r2SCAN gives InGa5P3As3 (Cm, No. 8) ((001) plane strained biaxially by -2.25%, remaining dimensions unchanged) a computed electronic band gap of 1.2 eV. HSE06@PBE gives CdZnS2 (P3m1) (+3% biaxial strain in the (11-20) plane) a computed electronic band gap of 2.1 eV. WC predicts that rhombohedral BaTiO3 (R3m) has a computed electronic band gap of 2.3 eV. In the lab, BaTiO3 (tetragonal, P4mm) shows a band gap of 3.3 eV. r2SCAN predicts that InGaSb2 (Cm, No. 8) (R3m site ordering) has a computed electronic band gap of 0.0 eV. Experimentally, Ga0.5In0.5Sb (alloy, F-43m) has a band gap of 0.43 eV. HSE06@PBE predicts that Sr2SiCO6 (R32, No. 155) has a computed electronic band gap of 5.1 eV. PBE0 gives ZnSnAs2 (P3m1, No. 156) a computed electronic band gap of 0.5 eV. As measured, ZnSnAs2 (I-42d) has a band gap of 0.7 eV (polycrystal, thermal gap from Arrhenius slope of high-temperature conductivity). PBEsol gives orthorhombic ZnSb (Pbca, No. 61) (-1% strain applied along the [100] axis) (remark: doubtful: the gap is so narrow that the bands may be crossed or inverted) a computed electronic band gap of 0.0 eV. When unstrained ZnSb (Pbca) is measured, the band gap is 0.56 eV (298 K, from conductivity slope or optical absorption edge, not stated which). PBE0@PBE gives α-GeTe (R3m) a computed electronic band gap of 1.1 eV. Measurements on it find an optical gap of 0.8 eV (crystalline, approximate absorption edge, probably Burstein-shifted above the true gap). PBEsol gives Li4ZrS3O (Cmc2_1, No. 36) a computed electronic band gap of 2.6 eV. GW (G0W0 from PBE) gives HfSSe (C2/m, No. 12) a computed electronic band gap of 1.1 eV. HSE06@PBE predicts that alpha-quartz BeF2 (P3_121, No. 152) (applied [11-20]–[0001] shear of +1.5%) has a computed electronic band gap of 10.4 eV. HSE06 gives K2PtC2 (P-3m1, No. 164) a computed electronic band gap of 1.6 eV. PBE predicts that Na2Mn2AsSb (P4mm) (-2.4% uniaxial strain along [110]) has a computed electronic band gap of 0.2 eV. PBE gives InAlO3 (R3c) (+2.25% biaxial strain in the (0001) plane) a computed electronic band gap of 2.3 eV. HSE06@PBE gives BiOF (Fddd, No. 70) a computed electronic band gap of 4.2 eV. Experimentally, BiOF (P4/nmm) has a band gap of 3.6 eV (approximate value). r2SCAN predicts that InGaAlP3 (Cm, No. 8) has a computed electronic band gap of 1.8 eV. GW (G0W0 from PBE) gives In2PAs (P-4m2, No. 115) (applied [001]–[100] shear of +6.75%) a computed electronic band gap of 0.0 eV. r2SCAN gives YB3O6 (Ibam) (-1.2% biaxial strain in the (100) plane) a computed electronic band gap of 5.7 eV. PBEsol gives TiSi3O8 (C2, No. 5) a computed electronic band gap of 4.4 eV. SCAN predicts that AlS (I4/mcm) (at 2 GPa) has a computed electronic band gap of 0.0 eV. PBE gives CaNi4O8 (R-3m, No. 166) (biaxially strained by -2.4% in the (0001) plane) a computed electronic band gap of 0.0 eV. LDA gives Ge2BiSbTe5 (R3m, No. 160) (biaxially strained by -1.6% in the (0001) plane) a computed electronic band gap of 0.0 eV. mBJ gives Tl2PbSnF6 (P4/mmm) a computed electronic band gap of 1.7 eV. HSE06 gives ZrNCl (R-3m) (-4.5% biaxial strain in the (0001) plane) a computed electronic band gap of 2.8 eV. As measured, unstrained ZrNCl (R-3m) has a band gap of 2.5 eV.